| crystal | symmetry | system | theory | remark | result | lab value |
|---|---|---|---|---|---|---|
| MoRuNi2 | Pmm2 | - | PBEsol | - | DOS within ~0.2 eV of EF 0.988 states/eV per atom; Fermi-surface average of vF 2.607 10⁵ m/s; Hill-averaged shear modulus GH 106.5 GPa; Hill-averaged Young's modulus 283.1 GPa; direction-averaged Drude plasma frequency 4.578 eV; direction-averaged ρλ 8.025 10⁻¹⁶ Ω m² | - |
| cubic BTaO₄ | F4̄3m | - | MACE-MPA-0 (machine-learned potential) | - | heat of formation -2.72 eV/atom | - |
| Ge4AsP3 | I4mm | - | HSE06 | - | DOS within ~0.2 eV of EF 0.212 states/eV per atom | - |
| cubic palladium diselenide | Pa3̄ | - | optB86b-vdW | - | average volume per atom 20.1 Å³/atom | PdSe2 (Pbca): volume 21.20 Å³/atom (diffraction) |
| Ti2RhAl3 | P3m1 | - | PET-OMAD-S (machine-learned potential) | - | K0 111 GPa | - |
| magnesium aluminate spinel | Fd3̄m | (111) biaxial strain, ε∥ = -2.4%, ε⊥ = 0 | r²SCAN | - | average nearest-neighbor distance 1.888 Å; minimum first-shell distance around Mg 1.897 Å; largest Mg–ligand distance in the first coordination shell 1.912 Å | - |
| powellite (calcium molybdate) | - | uniaxial [110] strain of +1.5% | HSE06 | - | average volume per atom 13.2 Å³/atom | unstrained CaMoO4 (I41/a): volume 12.98 Å³/atom (diffraction) |
| CaAuMgSi2 | I-4m2 | - | r²SCAN | - | DOS within ~0.2 eV of EF 0.197 states/eV per atom | - |
| rhombohedral Ta₂IrCo₃ | R3̄m | - | PET-OMat-S (machine-learned potential) | - | K0 245 GPa | - |
| rhombohedral Rb₃WO₃F₃ | R3 | - | mBJ | doubtful | electron effective mass 6.59 mₑ | - |
| rhombohedral CNH₆F | R3m | (0001) biaxial strain, ε = +1% | rVV10 | - | calculated lowest direct bandgap 6.254 eV | - |
| HfSn3S3Se5 | P3m1 | - | r2SCAN-L | - | electron effective mass 0.55 mₑ | - |